Computed values

Ga₂NiMgCa [#123], 3 GPa; r2SCAN; theoretical energy gap: 0.00 eV
ordered CsPt₂Se₀.₅S₂.₅ [#8]; HSE06; theoretical energy gap: 2.14 eV
YVSe4 [I41/a]; r2SCANh; theoretical energy gap: 0.92 eV
Ga₄Co₂Fe [#139], biaxial ε_∥ = -2.4%, (001) plane; r2SCAN (remark: doubtful); theoretical energy gap: 0.00 eV
HfFeMnSi₂ [#119]; PBEsol; theoretical energy gap: 0.00 eV
Sr4ZnCdO6 [C2/m]; PBEsol; theoretical energy gap: 0.87 eV
Ir₂RuZr [#123]; LDA; theoretical energy gap: 0.00 eV
Ca2ZnAsSb [Cmc21]; N12-SX; theoretical energy gap: 0.87 eV
Be2STe [Pmc21]; r2SCAN50; theoretical energy gap: 5.25 eV
ordered Sn₀.₅Ge₀.₅O₂ [#65]; GW (G0W0@PBE); theoretical energy gap: 2.76 eV
ordered MgGeTe₀.₇₅S₀.₂₅Se [#1]; HSE06; theoretical energy gap: 1.52 eV
SrCa3SiGe [Cm]; HSE06; theoretical energy gap: 0.82 eV
GaNaCl₃Br [#8], -3.6% strain along [010], no Poisson relaxation; HSE06; theoretical energy gap: 5.33 eV
ZnSnGe₂O₆ [#146]; HSE06; theoretical energy gap: 3.73 eV
BaPbHf2O6 [Pmm2]; r2SCAN; theoretical energy gap: 4.10 eV
Bi₂OS₂ [#129]; HSE06+D3(BJ); theoretical energy gap: 1.22 eV [observed: band gap = 0.99 eV (tetragonal layered, CeOBiS2 type, powder, diffuse reflectance)]
VTe₂ (vanadium ditelluride) [#187], spin-paired calculation; optPBE-vdW; theoretical energy gap: 0.00 eV
Co (cobalt) [#63], moments aligned ferromagnetically; HSE06; theoretical energy gap: 0.00 eV [observed: Co (P63/mmc): band gap = 0 eV (a metal, no gap)]
Mo₂W₃Ta₃ [#35]; HSE06; theoretical energy gap: 0.00 eV
C₂H₈FN₄O₄P [#9], -2.4% strain along [001], no Poisson relaxation; DD-r2SCANH; theoretical energy gap: 9.23 eV
Sc₂Sr₂O₅ [#123], under uniaxial strain of -1% in the [100] direction; vdW-DF2; theoretical energy gap: 2.02 eV
ordered Cd₂Sn₀.₅Si₀.₅O₄ [#10]; evGW@r2SCAN; theoretical energy gap: 2.30 eV
ordered Au₂Si₀.₂₅Ge₀.₇₅S₃ [#1], in the Ag₈SiGe₃S₁₂ lattice; PBEsol; theoretical energy gap: 1.16 eV
IrSe2 [P42/mnm]; SCAN; theoretical energy gap: 0.00 eV [observed: IrSe2 (orthorhombic, Pnma): optical gap = 1.0 eV (polycrystal, p-type, approximate value)]
PdBaO₃ [#186], in the CaPdO₃ lattice; r2SCANh; theoretical energy gap: 2.81 eV
ordered W₀.₂₅Mo₀.₇₅Se₂ [#187], biaxial ε_∥ = -1%, (0001) plane; M06-SX; theoretical energy gap: 1.63 eV
In₃ZnAsSe₄ [#1], P1 configuration, 39% heteroatomic pairs; GW (G0W0@r2SCAN); theoretical energy gap: 1.60 eV
Rb₂SeI₆ [#225]; HSE06; theoretical energy gap: 1.61 eV
La₂MgSiO₆ [#148]; LDA; theoretical energy gap: 3.97 eV
GaCoMnTi [#216], biaxial ε_∥ = -0.8%, (001) plane; r2SCAN (remark: doubtful); theoretical energy gap: 0.00 eV
RbBrCl₂ [#166], biaxial ε_∥ = -2%, (0001) plane; GW (G0W0@PBE); theoretical energy gap: 4.96 eV
Al₄NiRh₂ [#166], (0001) plane strained biaxially by -4.5%, remaining dimensions unchanged; r2SCAN; theoretical energy gap: 0.00 eV